Simulation summary

Compound & Symmetry & experimental value & Functional & Remark & Result \\
\hline
V2AlC MAX phase & P63/mmc & formation enthalpy -188 kJ/mol (give or take 0.037, at 298 K, from a reaction's equilibrium temperature) & SCAN & - & energy of formation -0.58 eV per atom \\
ferroelectric NbLiO₃ & - & formation enthalpy -1342 kJ/mol (rhombohedral, powder, 298 K, oxide melt solution calorimetry with thermochemical cycle) & r2SCAN+D3 & - & energy of formation -2.82 eV per atom \\
tetragonal KHF₂ & - & - & HSE06+D3 & the highest polar mode's & TO phonon at Γ 1418 cm⁻¹ \\
Bi₄Pb₇Se₁₃ & C2/m & - & r2SCAN+D4 & - & energy of formation -0.57 eV per atom \\
WOCl₄ & I4 & - & HSEsol & - & theoretical band gap 2.96 eV \\
NaVSi2O6 & C2/c & - & PBE0 & - & energy of formation -2.79 eV per atom \\
SnCoCu₂S₄ & I4̄2m & - & B3LYP & - & spin moment of Co 2.47 μB \\
MoAg₂I₄O₁₄ & C2/c & - & r2SCAN+rVV10 & - & lattice constant a 12.487 Å; lattice constant b 5.586 Å; lattice constant c 17.323 Å; cell angle β 99.60 degrees \\
zinc-blende MgS & - & MgS (Fm-3m): volume 17.61 Å³/atom (diffraction) & revPBE & - & volume 23.7 Å³ per atom \\
Mg₁₀Si₃O₁₈H₄ & Pnn2 & volume 8.94 Å³/atom (diffraction) & BLYP & - & volume 9.3 Å³ per atom \\
half-Heusler BiPdGd & - & - & vdW-DF3-opt2 & - & spin moment of Gd 6.95 μB \\
9R-BaRuO3 & R-3m & - & r2SCAN+D3 & - & spin moment of Ru 0.86 μB \\